Calculations on diamond cubic silicon [Fd-3m] with DFT (PBEsol) (remark: without LO-TO splitting) yield a highest phonon wavenumber at q = 0 (without LO–TO splitting) of 509 cm⁻¹. Experimentally, it has a highest zone-centre phonon of 520 cm⁻¹ (diamond cubic, single crystal, micro-Raman).

With PBE+D3(BJ), we obtain for 1T-tin diselenide [P-3m1] (-0.75% strain applied along the [0001] axis) (remark: without LO-TO splitting) a highest phonon wavenumber at q = 0 (without LO–TO splitting) of 239 cm⁻¹.

With DFT (PBEsol), we obtain for AlInMgO<sub>4</sub> [R3m] ([1-100] axis strained by +2%, remaining dimensions unchanged) (remark: without LO-TO splitting) a highest phonon wavenumber at q = 0 (without LO–TO splitting) of 691 cm⁻¹.

Calculations on Ge<sub>3</sub>Si<sub>5</sub> [Amm2] ((100)-plane biaxial strain: +1%) with Tersoff (force field) (remark: without LO-TO splitting) yield a highest phonon wavenumber at q = 0 (without LO–TO splitting) of 501 cm⁻¹.

Calculations on thallium indium disulfide [I4/mcm] (with the lattice vectors of TlInSe<sub>2</sub>) with DFT (PBEsol) (remark: without LO-TO splitting) yield a highest phonon wavenumber at q = 0 (without LO–TO splitting) of 319 cm⁻¹.

With PBE+D3(BJ), we obtain for 3R-molybdenum disulfide ((0001)-plane biaxial strain: +1.5%) (remark: without LO-TO splitting) a highest phonon wavenumber at q = 0 (without LO–TO splitting) of 456 cm⁻¹. Experiment gives unstrained MoS2 (P63/mmc) a highest zone-centre phonon of 470 cm⁻¹ (300 K, infrared reflectivity).

With DFT (PBEsol), we obtain for ScTaO4 [Cmmm] (remark: without LO-TO splitting) a highest phonon wavenumber at q = 0 (without LO–TO splitting) of 813 cm⁻¹.

Calculations on cupric oxide [P4<sub>2</sub>/mmc] with DFT (PBEsol) (remark: without LO-TO splitting) yield a highest phonon wavenumber at q = 0 (without LO–TO splitting) of 556 cm⁻¹. Experiment gives CuO (monoclinic (tenorite), C2/c) a highest zone-centre phonon of 625 cm⁻¹ (powder, 300 K, Raman spectroscopy).

With PET-MAD-S 1.6 (machine-learned potential), we obtain for AsGa<sub>5</sub>Sb<sub>4</sub> [I-4m2] (remark: without LO-TO splitting) a highest phonon wavenumber at q = 0 (without LO–TO splitting) of 248 cm⁻¹.

Calculations on Nb2CN [Pmm2] with DFT (PBE) (remark: without LO-TO splitting) yield a highest phonon wavenumber at q = 0 (without LO–TO splitting) of 600 cm⁻¹.

With PET-OMAD-S (machine-learned potential), we obtain for pyrite-type rhodium diselenide (remark: without LO-TO splitting) a highest phonon wavenumber at q = 0 (without LO–TO splitting) of 220 cm⁻¹.

With PET-OMat-S+D3(BJ) (machine-learned potential), we obtain for PtS<sub>4</sub>Sn [P2/m] ((100)-plane biaxial strain: -1%) (remark: without LO-TO splitting) a highest phonon wavenumber at q = 0 (without LO–TO splitting) of 339 cm⁻¹.

With DFT (PBEsol), we obtain for RhRu<sub>3</sub> [Pm-3m] ((110)-plane biaxial strain: +1%) (remark: without LO-TO splitting) a highest phonon wavenumber at q = 0 (without LO–TO splitting) of 188 cm⁻¹.

Calculations on CCo<sub>2</sub>Zn [Fm-3m] with DFT (PBEsol) (remark: without LO-TO splitting) yield a highest phonon wavenumber at q = 0 (without LO–TO splitting) of 318 cm⁻¹.

With PET-MAD-S 1.6 (machine-learned potential), we obtain for InN<sub>3</sub>Sc<sub>2</sub> [Immm] (remark: without LO-TO splitting) a highest phonon wavenumber at q = 0 (without LO–TO splitting) of 557 cm⁻¹.

With rigid-ion Morse (force field), we obtain for titanium dioxide [P3<sub>2</sub>21] (remark: without LO-TO splitting) a highest phonon wavenumber at q = 0 (without LO–TO splitting) of 952 cm⁻¹. In experiments on TiO2 (P42/mnm), the highest zone-centre phonon is 828 cm⁻¹ (300 K, polarised Raman).

With DFT (PBEsol), we obtain for GeO<sub>4</sub>Sn [Cmmm] (-1.5% strain applied along the [010] axis) (remark: without LO-TO splitting) a highest phonon wavenumber at q = 0 (without LO–TO splitting) of 794 cm⁻¹.

With DFT (PBE), we obtain for Sn2HfTiO6 [Pmm2] (on the lattice of Pb2HfTiO6) (remark: without LO-TO splitting) a highest phonon wavenumber at q = 0 (without LO–TO splitting) of 734 cm⁻¹.

Calculations on HfSiO4 [I-4m2] with DFT (PBE) (remark: without LO-TO splitting) yield a highest phonon wavenumber at q = 0 (without LO–TO splitting) of 781 cm⁻¹. In experiments on HfSiO4 (I41/amd), the highest zone-centre phonon is 1018 cm⁻¹ (Raman spectroscopy).

Calculations on AsNaSeTe [R3m] (with the lattice vectors of NaSbSeTe) with DFT (PBEsol) (remark: without LO-TO splitting) yield a highest phonon wavenumber at q = 0 (without LO–TO splitting) of 182 cm⁻¹.

Calculations on copper aluminum ditelluride [R-3m] with DFT (PBE) (remark: without LO-TO splitting) yield a highest phonon wavenumber at q = 0 (without LO–TO splitting) of 254 cm⁻¹.

Calculations on C<sub>2</sub>N<sub>3</sub>Nb<sub>2</sub>W<sub>3</sub> [Pm] with PET-OMat-S (machine-learned potential) (remark: without LO-TO splitting) yield a highest phonon wavenumber at q = 0 (without LO–TO splitting) of 667 cm⁻¹.

With r²SCAN+rVV10, we obtain for tantalum diboride [P6<sub>3</sub>/mmc] (remark: without LO-TO splitting) a highest phonon wavenumber at q = 0 (without LO–TO splitting) of 894 cm⁻¹.

Calculations on In4PAs3 [Cmm2] (+1.2% biaxial strain in the (100) plane) with PET-OMAD-S+D3(BJ) (machine-learned potential) (remark: without LO-TO splitting) yield a highest phonon wavenumber at q = 0 (without LO–TO splitting) of 314 cm⁻¹.